1. In4NP2Sb [P3m1], P3m1 order with 40% unlike pairs: DFT (PBEsol) mean atomic volume 24.7 Å^3/atom
2. Ba2SrY3Ag3Sn3 [Imm2], -2% biaxial strain in the (100) plane: HSE06 hybrid DFT mean atomic volume 29.0 Å^3/atom
3. Mn3Si (trimanganese silicide) [Pm-3n], at 2 GPa: HISS (remark: doubtful) mean atomic volume 15.6 Å^3/atom [measured: Mn3Si (Fm-3m) at ambient pressure: volume 11.71 Å³/atom (diffraction)]
4. SrMgAl4 [F-43m]: DFT-LDA mean atomic volume 20.5 Å^3/atom